DFT results

Crystal, Space group, Case, experiment, Functional, Remark, Highest optical phonon frequency at Γ [cm-1]
Ir2Ru, Immm, -, -, r2SCAN, without LO-TO splitting, 168
Y3AlO, Pm-3m, -, -, BEEF-vdW, without LO-TO splitting, 405
Y2Au2Sn, Immm, -, -, r2SCAN, without LO-TO splitting, 169
MnLi5, Cmmm, -, -, HSE06, not the ground state; doubtful: it relaxed to a cell whose proportions differ from the given one's by over 8%; without LO-TO splitting, 354
VNiPt2, P4/mmm, -, -, r2SCAN, without LO-TO splitting, 226
ZrCu2Zn, Fm-3m, -, -, HSE12, without LO-TO splitting, 223
CO2, Pnma, at 3 GPa, "CO2 (alpha-CO2 (cubic), Pa-3): highest zone-centre phonon = 2344 cm⁻¹ (film, 65 K, infrared transmission spectroscopy)", PET-OMAD-S+D3(BJ) (machine-learned potential), without LO-TO splitting, 2401
LiAgGa2Se3Te, P1, -, -, PBEsol, without LO-TO splitting, 342
Ga3PAsSb, C2221, -, -, PET-OMAD-S (machine-learned potential), without LO-TO splitting, 345
VHfCN, I41md, -, -, SevenNet-l3i5 (machine-learned potential), without LO-TO splitting, 597
Pt3Zn2Al, Cmmm, -, -, r2SCAN, without LO-TO splitting, 337
rock-salt aluminium phosphide, Fm-3m, -, "AlP (zincblende, F-43m): zone-centre TO phonon = 54.5 meV", PBEsol, without LO-TO splitting, 248
gamma-molybdenum monocarbide, P-6m2, "+3% equibiaxial strain in (10-10), other strain components zero", -, PET-OMAD-S (machine-learned potential), without LO-TO splitting, 539
2H-silicon, -, under biaxial strain of -1% in the (11-20) plane, "unstrained Si (4-layer polytype, P63/mmc): highest zone-centre phonon = 516 cm⁻¹ (powder, Raman at room temperature)", HSE06, without LO-TO splitting, 532
zinc-blende mercuric sulfide, -, -, "HgS (F-43m): highest zone-centre phonon = 177 cm⁻¹ (film, optical spectra)", r2SCAN, without LO-TO splitting, 158
Ag4NiAu, P4/mmm, -, -, PBEsol, without LO-TO splitting, 222
Ti2NiAl3, P3m1, -, -, PET-OMat-S (machine-learned potential), without LO-TO splitting, 342
Zr3Ga5, Pmmm, -, -, HSE12, without LO-TO splitting, 252
MgZn3Se3Te, Amm2, under biaxial strain of +1.5% in the (001) plane, -, r2SCAN, without LO-TO splitting, 277
HfSSe, P3m1, "+2% biaxial strain in the (0001) plane, other dimensions held", -, PET-OMAD-S+D3(BJ) (machine-learned potential), without LO-TO splitting, 310
zirconium trisulfide, P21/m, -2% uniaxial strain parallel to [100], "unstrained ZrS3 (P21/m): highest zone-centre phonon = 529 cm⁻¹ (298 K, Ag mode, Raman)", rVV10, without LO-TO splitting, 496
Ag2ZnSiO4, Pc, -, -, r2SCAN, without LO-TO splitting, 930
niobium arsenide, I41md, under biaxial strain of +1% in the (110) plane, "unstrained NbAs (body-centred tetragonal, non-centrosymmetric (C4v), I41md): highest zone-centre phonon = 275 cm⁻¹ (single crystal, 300 K, Raman spectroscopy)", PBEsol, without LO-TO splitting, 272
Sc2Co2MnRuGe4, C222, -, -, PBEsol, not the ground state; without LO-TO splitting, 340
ScTiCu4In2, P4/mmm, -, -, PBEsol, without LO-TO splitting, 253
Be4Se3O, P-43m, "+2% uniaxial strain along [110], other dimensions held", -, LDA, without LO-TO splitting, 650
MoSi2C3, P3m1, -, -, PBEsol, without LO-TO splitting, 790
BaY2S3, P-3m1, -, -, PBEsol, without LO-TO splitting, 291
CdHgSe2, I-42d, -, -, PBEsol, without LO-TO splitting, 188
NaBiTe2, R-3m, -, -, PET-MAD-S 1.6 (machine-learned potential), without LO-TO splitting, 136
GaAl4N5, Imm2, -, -, PBEsol, without LO-TO splitting, 777
Ca2HfZrAs4, P2/m, -, -, HISS, without LO-TO splitting, 244